DFT results

1. post-aragonite calcium carbonate (Pmmn), at 4 GPa: rSCAN (remark: doubtful) mean electron effective mass 1.77 electron masses
2. C10H14N4NiO10 (P-1), at 6 GPa: HSE06 hybrid DFT net magnetic moment 0.05 μB per atom
3. WPtS3Se (P3m1): vdW-DF3-opt2 formation energy -0.47 eV per atom
4. CdGa2 (I4/mmm): HSE06 hybrid DFT (remark: doubtful: it relaxed to a cell whose proportions differ from the given one's by over 8%) volume 20.0 Å³ per atom
5. La3Au2 (I4/mmm): r2SCAN meta-GGA volume 28.7 Å³ per atom
6. C6H10N2O4 (Ibam): r2SCAN+D4 volume 7.8 Å³ per atom [expt.: volume = 8.17 Å³/atom (293 K, diffraction)]
7. ordered GeSe0.25Te0.75 (Pmc2_1), -1.5% biaxial strain in the (001) plane: HSE06 hybrid DFT computed smallest direct gap 0.755 eV
8. α-cesium lead trichloride: DFT (PBEsol) volume 35.2 Å³ per atom [expt.: volume = 35.22 Å³/atom (diffraction)]
9. In4B2As5Sb (P3m1): DFT (PBEsol) shear modulus (Hill average) 21.20 GPa, Young's modulus (Hill average) 56.98 GPa, elastic constant C11 79.83 GPa, elastic constant C12 47.60 GPa, elastic constant C13 41.17 GPa, elastic constant C33 138.4 GPa
10. ordered Hf0.5Ti0.5Au4Zn3 (Cmmm), +2.4% uniaxial strain along [100], other dimensions held: r2SCAN meta-GGA mean distance to the nearest neighbour 2.765 Å, shortest distance from Au to its first shell of neighbours 2.736 Å, longest distance from Au to its first shell of neighbours 3.362 Å
11. K2TeCl4I2 (I4/m): sX-LDA computed smallest direct gap 2.554 eV
12. Ni3PtAg5 (Imm2), spins alternating (100) planes: BEEF-vdW (remark: doubtful: a label or description may not fit the structure that was computed) net magnetic moment 0.00 μB per atom
13. barium orthosilicate (P2_1/m), -3.6% biaxial strain in the (100) plane, other dimensions held: r2SCAN meta-GGA mean in-plane stress, positive in tension -5.807 GPa
14. yttrium scandate (Pnma), +0.5% uniaxial strain along [100]: DD-PBE0 onset of strong absorption (10 per μm) 6.942 eV, reflectance at 589 nm 10.87 %, refractive index at 589 nm 1.984, extinction coefficient at 589 nm 0.000, refractive index at 193 nm 2.497, extinction coefficient at 193 nm 0.000
15. CaGa4O7 (C2/c), +1.5% uniaxial strain along [010]: r2SCAN meta-GGA mean electron effective mass 0.36 electron masses
16. NbW4Si3C8 (P3m1): HSE06 hybrid DFT (remark: doubtful: it includes the strain energy of another functional's geometry) formation energy 0.37 eV per atom